First-principles data

Task: estimate the phonons alone in PBEsol, with the spins held in order, at 300 K result for Co<sub>2</sub>Pt<sub>3</sub> (I4/mmm, No. 139).
Answer: phonon-limited electron mean free path at 300 K 31.8 nm and electron-phonon resistivity ρ<sub>e</sub>-ph at T = 300 K 4.26 micro-ohm cm

Q: What does phonons alone in PBEsol, with the spins held in order, at 300 K give for ScMnPt<sub>2</sub> (P4/mmm, No. 123)?
A: The phonon-limited electron mean free path at 300 K is 16.4 nm and the electron-phonon resistivity ρ<sub>e</sub>-ph at T = 300 K is 12.62 micro-ohm cm.

Task: estimate the phonons alone in PBEsol, with the spins held in order, at 300 K result for MnNiAs (Pnma, No. 62) (remark: relaxed again to a b axis 8% shorter than its try's).
Answer: phonon-limited electron mean free path at 300 K 9.9 nm and electron-phonon resistivity ρ<sub>e</sub>-ph at T = 300 K 29.17 micro-ohm cm

Task: estimate the phonons alone in PBEsol, with the spins held in order, at 300 K result for Ni3Pt7 (C2/m).
Answer: phonon-limited electron mean free path at 300 K 8.6 nm and electron-phonon resistivity ρ<sub>e</sub>-ph at T = 300 K 12.60 micro-ohm cm

Task: estimate the phonons alone in PBEsol, with the spins held in order, at 300 K result for MnFeNi6 (P-6m2).
Answer: phonon-limited electron mean free path at 300 K 29.4 nm and electron-phonon resistivity ρ<sub>e</sub>-ph at T = 300 K 6.07 micro-ohm cm

Q: What does phonons alone in PBEsol, with the spins held in order, at 300 K give for Mg<sub>4</sub>FeRh<sub>5</sub> (P4/mmm, No. 123)?
A: The phonon-limited electron mean free path at 300 K is 17.2 nm and the electron-phonon resistivity ρ<sub>e</sub>-ph at T = 300 K is 6.91 micro-ohm cm.

Task: estimate the phonons alone in PBEsol, with the spins held in order, at 300 K result for Gd<sub>2</sub>Fe<sub>3</sub>Ni<sub>7</sub> (P2/m, No. 10).
Answer: phonon-limited electron mean free path at 300 K 13.5 nm and electron-phonon resistivity ρ<sub>e</sub>-ph at T = 300 K 18.19 micro-ohm cm

Q: What does phonons alone in PBEsol, with the spins held in order, at 300 K give for C15 PrFe<sub>2</sub> (remark: relaxed again to a volume 8% smaller than its try's)?
A: The phonon-limited electron mean free path at 300 K is 4.5 nm and the electron-phonon resistivity ρ<sub>e</sub>-ph at T = 300 K is 39.52 micro-ohm cm.

Q: What does phonons alone in PBEsol, with the spins held in order, at 300 K give for Co<sub>7</sub>Pt<sub>6</sub> (R-3m, No. 166)?
A: The phonon-limited electron mean free path at 300 K is 29.2 nm and the electron-phonon resistivity ρ<sub>e</sub>-ph at T = 300 K is 9.05 micro-ohm cm.

Task: estimate the phonons alone in PBEsol, with the spins held in order, at 300 K result for Co<sub>2</sub>Ni (Pnma, No. 62).
Answer: phonon-limited electron mean free path at 300 K 68.2 nm and electron-phonon resistivity ρ<sub>e</sub>-ph at T = 300 K 2.14 micro-ohm cm

Q: What does phonons alone in PBEsol, with the spins held in order, at 300 K give for Fe5SiB2 (I4/mcm)?
A: The phonon-limited electron mean free path at 300 K is 2.5 nm and the electron-phonon resistivity ρ<sub>e</sub>-ph at T = 300 K is 69.09 micro-ohm cm.
As measured, it has a resistivity of 120 μΩ cm (polycrystal, 295 K).

Q: What does phonons alone in PBEsol, with the spins held in order, at 300 K give for FeCo2Ge2 (Pmma)?
A: The phonon-limited electron mean free path at 300 K is 5.2 nm and the electron-phonon resistivity ρ<sub>e</sub>-ph at T = 300 K is 29.85 micro-ohm cm.

Q: What does phonons alone in PBEsol, with the spins held in order, at 300 K give for Sr2YIrO6 (P21/c)?
A: The phonon-limited electron mean free path at 300 K is 5.0 nm and the electron-phonon resistivity ρ<sub>e</sub>-ph at T = 300 K is 80.58 micro-ohm cm.

Task: estimate the phonons alone in PBEsol, with the spins held in order, at 300 K result for FeCo4Al (C2/m).
Answer: phonon-limited electron mean free path at 300 K 20.4 nm and electron-phonon resistivity ρ<sub>e</sub>-ph at T = 300 K 7.37 micro-ohm cm

Q: What does phonons alone in PBEsol, with the spins held in order, at 300 K give for 2H-AgNiO<sub>2</sub> (P6<sub>3</sub>/mmc, No. 194)?
A: The phonon-limited electron mean free path at 300 K is 1.6 nm and the electron-phonon resistivity ρ<sub>e</sub>-ph at T = 300 K is 149.30 micro-ohm cm.